First-principles data

## cubic LiCdPtSn (space group F-43m)
MACE-MPA-0 (machine-learned potential) results
remark: without LO-TO splitting
highest zone-center phonon frequency: 281 cm⁻¹

## MnFe4O7 (space group C2/c)
PBE+U results
largest spin moment on one atom: 4.600 μB

## rhombohedral KLiNb2O6 (space group R3), biaxial ε∥ = -2%, (0001) plane
DFT (PBE) results
energy relative to the unstrained cell: 9.584 meV/atom
mean in-plane stress, positive in tension: -4.824 GPa

## hexagonal KSrCO3F (space group P-6m2), under uniaxial strain of +1.5% in the [0001] direction
r2SCAN meta-GGA results
remark: without LO-TO splitting
highest zone-center phonon frequency: 1442 cm⁻¹

## rhombohedral LiInTe2 (space group R-3m)
DFT (PBEsol) results
volume: 26.2 Å³ per atom

## wurtzite BN, biaxial ε∥ = -1.5%, (0001) plane
GFN1-xTB (tight binding) results
remark: without LO-TO splitting
highest zone-center phonon frequency: 1068 cm⁻¹
measured: unstrained BN (hexagonal, AA' stacking, P63/mmc): highest zone-centre phonon = 1367 cm⁻¹ (infrared spectroscopy)

## cubic K2MoCl6 (space group Fm-3m), +2.25% (111) biaxial strain, out-of-plane dimension fixed
DFT (PBEsol) results
net magnetic moment: 0.22 μB per atom

## trigonal TaNbC (space group P-3m1), biaxial ε∥ = -0.75%, (11-20) plane
PET-OMat-S (machine-learned potential) results
lowest optical phonon at the zone centre (negative if imaginary): 57.47 cm⁻¹